First-principles data

PBE gives SrCo9Pb2 in P4/mbm a net moment of 1.05 μB/atom.
PBEsol gives sphalerite (ZnS) a calculated smallest direct gap of 2.071 eV. Experiment gives it a band gap of 3.68 eV (cubic, 298 K).
PBE gives GePb5C5Sn in Cm (remark: doubtful: it includes the strain energy of another functional's geometry) an energy of formation of 1.19 eV/atom.
WC predicts that K2PdC2 in P-3m1 (-0.75% biaxial strain in the (10-10) plane) (remark: doubtful) has a hole mass (harmonic mean over directions) of 0.706 m_e.
PBE gives Ti6Fe7Ga16 in I4/mmm a largest spin moment on one atom of 1.660 μB.
GW (G0W0 from PBE) predicts that zinc-blende CdS (at 8 GPa) has a calculated smallest direct gap of 2.192 eV. Measurements on CdS (zincblende, F-43m) at ambient pressure find a band gap of 2.4 eV (300 K, direct).
PBEsol gives Na3Ba3BiP2 in P-6 (+5.4% shear strain between [0001] and [11-20]) a mean distance to the nearest neighbour of 3.117 Å, a shortest distance from P to its first shell of neighbours of 2.966 Å and a longest distance from P to its first shell of neighbours of 3.476 Å.
LDA predicts that FeAlO3 in R32 (at 2 GPa) has a net moment of 0.00 μB/atom. In the lab, FeAlO3 (orthorhombic, Pna21) at ambient pressure shows a saturation moment per atom of 0.08 μB (powder, approximate, spontaneous magnetization per Fe).
PBE predicts that Cs2Pb2Br3I3 in Pmmm (at 0.5 GPa) has a mean electron mass of 0.14 m_e.
PBEsol gives Co5Ni3Ge4 in Pmm2 a net moment of 0.07 μB/atom.
PBE gives Ti7NiSi8 in Pm (-0.75% biaxial strain in the (001) plane) a volume of 14.6 Å³/atom.
PBEsol predicts that Mg2ZnO3 in P-3m1 (-1.5% uniaxial strain along [0001]) has a volume of 9.4 Å³/atom.
PBEsol gives CuNbO3 in R-3c (at 6 GPa) a lattice constant a of 5.117 Å, a lattice constant c of 14.07 Å, a density of 6.383 g/cm³, a mean distance to the nearest neighbour of 1.946 Å and a mean distance from the Cu site to its 3 nearest neighbours of 1.936 Å.
PBE predicts that vacancy-ordered double perovskite Cs2MoCl6 in Fm-3m has a volume of 32.6 Å³/atom. Experimentally, it has a volume of 29.58 Å³/atom (293 K, diffraction).
PBEsol predicts that a 2D sheet of Pt2STe (remark: doubtful) has a work function of 4.62 eV.
LDA predicts that CaHg2As2 in I4/mmm (remark: doubtful: it relaxed to a cell whose proportions differ from the given one's by over 8%) has an energy of formation of -0.34 eV/atom.
LDA predicts that zinc-blende ZnSe (-3% biaxial strain in the (001) plane) has a calculated smallest direct gap of 0.894 eV. When unstrained ZnSe (zincblende, F-43m) is measured, the band gap is 2.7 eV (298 K).
rVV10 predicts that Sn3ZnO4 in P4mm has an energy of formation of -1.35 eV/atom.
PBEsol predicts that CoNiCu2 in P4mm (-3.6% biaxial strain in the (001) plane) has a density of states within about 0.2 eV of the Fermi level of 0.731 states/eV per atom, a mean Fermi velocity of 3.538 10⁵ m/s, a spin polarisation near the Fermi level of -44.11 % and a largest spin moment on one atom of 1.522 μB.
PBEsol+U gives ilmenite MgTiO3 (remark: doubtful) a hole mass (harmonic mean over directions) of 2.301 m_e.
rev-vdW-DF2 gives VW3S7Se in P3m1 an energy of formation of -0.93 eV/atom.
r2SCAN predicts that ZrTi5N6 in C2/m (+1% biaxial strain in the (001) plane) has a longest distance from N to its first shell of neighbours of 2.217 Å and a strain normal to the (001) plane of -0.718 %.
PBEsol predicts that SnGe2SiO8 in Immm (+3% uniaxial strain along [001]) has a volume of 10.0 Å³/atom.
PBEsol gives LaCo3B4O12 in R32 (+1% biaxial strain in the (0001) plane) a volume of 9.3 Å³/atom.
r2SCAN+D3(BJ) gives Al2PAs in P-4m2 (on the lattice of Ga2PAs) a calculated smallest direct gap of 1.803 eV.
HSE06 predicts that MgBi2TiO6 in R-3 (+1% biaxial strain in the (0001) plane) has a calculated smallest direct gap of 3.705 eV.
r2SCAN gives La2Ni2In in P4/mbm (+4.5% shear strain between [110] and [001]) a mean distance to the nearest neighbour of 2.790 Å, a shortest distance from Ni to its first shell of neighbours of 2.535 Å and a longest distance from Ni to its first shell of neighbours of 3.069 Å.
PBE gives Co3Ni4Fe in P2/m a mean distance from the Fe site to its 12 nearest neighbours of 2.495 Å.
HSEsol predicts that Cu2ZnSnS4 in Pmn2_1 has a calculated smallest direct gap of 1.180 eV.
r2SCAN+rVV10 predicts that InGa3Se3S in P3m1 (+1.5% uniaxial strain along [0001], other dimensions held) has a mean electron mass of 0.16 m_e.
r2SCAN predicts that MoW2NbC4 in Pmm2 (at 5 GPa) has a lattice constant a of 2.924 Å, a lattice constant b of 5.673 Å, a lattice constant c of 5.092 Å, a density of 11.89 g/cm³, a mean distance to the nearest neighbour of 2.181 Å and a mean distance from the Mo site to its 6 nearest neighbours of 2.198 Å.
PBE0@PBE predicts that MgZn2O3 in P3m1 (+2.25% biaxial strain in the (0001) plane, other dimensions held) has a calculated band gap of 3.51 eV. In the lab, MgZn2O3 (alloy, P63mc) shows a band gap of 3.99 eV (film, optical transmission).